Simulation summary

Q: What does r²SCAN shifted to the HSE06 gap give for Rb$_{5}$Li$_{6}$B$_{11}$O$_{22}$ in C2?
A: The long-wavelength refractive index is 1.54, the ε$_{∞}$ is 2.38, the 589 nm refractive index is 1.55, the Δn(λ → ∞) is 0.024, the birefringence at 589 nm is 0.025 and the Abbe value is 76.

Q: What does r²SCAN shifted to the HSE06 gap give for Sr$_{4}$N$_{2}$IF in R$\bar{3}$m?
A: The long-wavelength refractive index is 2.16, the ε$_{∞}$ is 4.66, the 589 nm refractive index is 2.30, the Δn(λ → ∞) is 0.046, the birefringence at 589 nm is 0.045 and the photon energy hν at the 1 per micron onset of direct absorption is 2.72 eV.

Task: estimate the r²SCAN+rVV10 shifted to the HSE06 gap result for RbMnPuSe$_{3}$ in P2$_{1}$/m.
Answer: long-wavelength refractive index 2.21, ε$_{∞}$ 4.90, 589 nm refractive index 2.36, Δn(λ → ∞) 0.249, birefringence at 589 nm 0.354 and photon energy hν at the 1 per micron onset of direct absorption 2.49 eV

Q: What does r²SCAN+U shifted to the HSE06 gap give for In$_{2}$Nb$_{6}$VCl$_{18}$ in R$\bar{3}$?
A: The long-wavelength refractive index is 2.71, the ε$_{∞}$ is 7.35, the 589 nm refractive index is 2.20, the Δn(λ → ∞) is 0.077, the birefringence at 589 nm is 0.052 and the photon energy hν at the 1 per micron onset of direct absorption is 1.24 eV.

Q: What does r²SCAN+rVV10 shifted to the HSE06 gap give for Na3Fe(NH3)(CN)5·7H2O in P-1?
A: The long-wavelength refractive index is 1.60, the ε$_{∞}$ is 2.57, the 589 nm refractive index is 1.62, the Δn(λ → ∞) is 0.068, the birefringence at 589 nm is 0.072 and the Abbe value is 44.

Task: estimate the r²SCAN+U shifted to the HSE06 gap result for Mn$_{5}$Cr(PO$_{4}$)$_{6}$ in P1.
Answer: long-wavelength refractive index 1.96, ε$_{∞}$ 3.84, 589 nm refractive index 2.20, Δn(λ → ∞) 0.079, birefringence at 589 nm 0.172 and photon energy hν at the 1 per micron onset of direct absorption 2.21 eV

Task: estimate the r²SCAN shifted to the HSE06 gap result for CmAsO$_{3}$ in P2$_{1}$/m.
Answer: long-wavelength refractive index 2.17, ε$_{∞}$ 4.73, 589 nm refractive index 2.23, Δn(λ → ∞) 0.041, birefringence at 589 nm 0.045 and Abbe value 28

Q: What does r²SCAN+rVV10 shifted to the HSE06 gap give for (CH$_{6}$N$_{3}$)(BF$_{4}$) in R3m?
A: The long-wavelength refractive index is 1.48, the ε$_{∞}$ is 2.18, the 589 nm refractive index is 1.49, the Δn(λ → ∞) is 0.138, the birefringence at 589 nm is 0.145 and the Abbe value is 67.
In the lab, it shows a size of the birefringence of 0.113 (at 1014 nm, optically negative, refractive indices measured on a crystal wedge).

Task: estimate the r²SCAN+rVV10 shifted to the HSE06 gap result for C$_{6}$H$_{2}$Br$_{2}$ClF in P2$_{1}$/c.
Answer: long-wavelength refractive index 1.85, ε$_{∞}$ 3.44, 589 nm refractive index 1.90, Δn(λ → ∞) 0.359, birefringence at 589 nm 0.399 and Abbe value 24

Task: estimate the r²SCAN shifted to the HSE06 gap result for Ba$_{2}$ThRuO$_{6}$ in C2/m.
Answer: long-wavelength refractive index 2.20, ε$_{∞}$ 4.84, 589 nm refractive index 2.25, Δn(λ → ∞) 0.033, birefringence at 589 nm 0.117 and photon energy hν at the 1 per micron onset of direct absorption 1.93 eV

Task: estimate the r²SCAN+U shifted to the HSE06 gap result for Ce$_{2}$BrCl$_{5}$ in Pm.
Answer: long-wavelength refractive index 1.82, ε$_{∞}$ 3.30, 589 nm refractive index 1.84, Δn(λ → ∞) 0.049, birefringence at 589 nm 0.052 and Abbe value 49

Q: What does r²SCAN+U shifted to the HSE06 gap give for Mn$_{6}$TiO$_{12}$ in P$\bar{1}$?
A: The long-wavelength refractive index is 2.63, the ε$_{∞}$ is 6.89, the 589 nm refractive index is 3.07, the Δn(λ → ∞) is 0.203, the birefringence at 589 nm is 0.313 and the photon energy hν at the 1 per micron onset of direct absorption is 2.03 eV.

Q: What does r²SCAN+rVV10 shifted to the HSE06 gap give for Cs3SrGe2Cl9 in P-3m1?
A: The long-wavelength refractive index is 1.92, the ε$_{∞}$ is 3.68, the 589 nm refractive index is 2.00, the Δn(λ → ∞) is 0.011, the birefringence at 589 nm is 0.017 and the Abbe value is 13.

Q: What does r²SCAN shifted to the HSE06 gap give for Sr2ErCu2GaO7 in Ima2?
A: The long-wavelength refractive index is 2.10, the ε$_{∞}$ is 4.41, the 589 nm refractive index is 2.22, the Δn(λ → ∞) is 0.312, the birefringence at 589 nm is 0.434 and the Abbe value is 10.

Task: estimate the r²SCAN shifted to the HSE06 gap result for CsEuO$_{2}$ in P6$_{3}$/mmc.
Answer: long-wavelength refractive index 1.90, ε$_{∞}$ 3.62, 589 nm refractive index 1.95, Δn(λ → ∞) 0.095, birefringence at 589 nm 0.115 and Abbe value 25

Task: estimate the r²SCAN+rVV10 shifted to the HSE06 gap result for RbSb2S4 in P-1.
Answer: long-wavelength refractive index 2.73, ε$_{∞}$ 7.44, 589 nm refractive index 3.08, Δn(λ → ∞) 0.326, birefringence at 589 nm 0.443 and photon energy hν at the 1 per micron onset of direct absorption 2.44 eV

Task: estimate the r²SCAN+rVV10 shifted to the HSE06 gap result for Tl$_{2}$CeP$_{2}$S$_{7}$ in P2$_{1}$/c.
Answer: long-wavelength refractive index 2.24, ε$_{∞}$ 5.00, 589 nm refractive index 2.30, Δn(λ → ∞) 0.103, birefringence at 589 nm 0.113 and Abbe value 26

Task: estimate the r²SCAN+U shifted to the HSE06 gap result for CeVO4 in I41/amd.
Answer: long-wavelength refractive index 2.07, ε$_{∞}$ 4.28, 589 nm refractive index 2.20, Δn(λ → ∞) 0.201, birefringence at 589 nm 0.239 and photon energy hν at the 1 per micron onset of direct absorption 2.48 eV

Task: estimate the r²SCAN shifted to the HSE06 gap result for FeSi-type RuGe.
Answer: long-wavelength refractive index 5.66, ε$_{∞}$ 32.0, 589 nm refractive index 5.26, photon energy hν at the 1 per micron onset of direct absorption 0.70 eV, calculated E$_{onset}$ − E$_{g}$ 0.09 eV and photon energy hν at the 10 per micron onset of direct absorption 0.70 eV

Q: What does r²SCAN shifted to the HSE06 gap give for Sr$_{7}$Ca$_{2}$Al$_{3}$O$_{12}$F$_{3}$ in P1?
A: The long-wavelength refractive index is 1.75, the ε$_{∞}$ is 3.08, the 589 nm refractive index is 1.78, the Δn(λ → ∞) is 0.008, the birefringence at 589 nm is 0.009 and the Abbe value is 53.

Task: estimate the r²SCAN+rVV10 shifted to the HSE06 gap result for RbNaTcCl$_{6}$ in P$\bar{3}$1c.
Answer: long-wavelength refractive index 1.75, ε$_{∞}$ 3.08, 589 nm refractive index 1.81, Δn(λ → ∞) 0.005, birefringence at 589 nm 0.008 and Abbe value 18

Task: estimate the r²SCAN shifted to the HSE06 gap result for CaMgS$_{2}$ in R$\bar{3}$m.
Answer: long-wavelength refractive index 2.19, ε$_{∞}$ 4.80, 589 nm refractive index 2.27, Δn(λ → ∞) 0.006, birefringence at 589 nm 0.008 and Abbe value 22

Task: estimate the r²SCAN+rVV10 shifted to the HSE06 gap result for CdZnTe$_{2}$ in P3m1.
Answer: long-wavelength refractive index 2.69, ε$_{∞}$ 7.23, 589 nm refractive index 2.98, Δn(λ → ∞) 0.044, birefringence at 589 nm 0.137 and photon energy hν at the 1 per micron onset of direct absorption 1.79 eV

Q: What does r²SCAN shifted to the HSE06 gap give for Ca$_{3}$Ce$_{2}$ZrP$_{6}$ in C2/m?
A: The long-wavelength refractive index is 3.71, the ε$_{∞}$ is 13.8, the 589 nm refractive index is 3.67, the Δn(λ → ∞) is 0.432, the birefringence at 589 nm is 0.743 and the photon energy hν at the 1 per micron onset of direct absorption is 1.38 eV.